Q: What does PBE+D3(BJ) give for a two-dimensional structure of W₃ReS₆Se₂ in No. 8 (2-layer slab) (remark: doubtful)?
A: The work function Φ is 4.1 eV.

Task: estimate the PBEsol result for Au2Ag3Pd3In2 in Pm.
Answer: mean separation ⟨d⟩ between silver and its 12 closest neighbors 2.896 Å and mean separation ⟨d⟩ between palladium and its 12 closest neighbors 2.885 Å

Task: estimate the r²SCAN result for the (112̄0) surface of NiCu₃ in No. 166 (slab thickness = 4.9 Å).
Answer: density of states within about 0.2 eV of the Fermi energy 0.688 states/eV per atom

Experiment gives WSSe (P3m1) an optical gap of 1.9 eV (film, 1 layer, 0 K, photoluminescence).
Q: What does LDA give for a two-dimensional structure of 2H-WSSe in No. 186 (3-layer slab)?
A: The computed band gap Eg is 0.4 eV.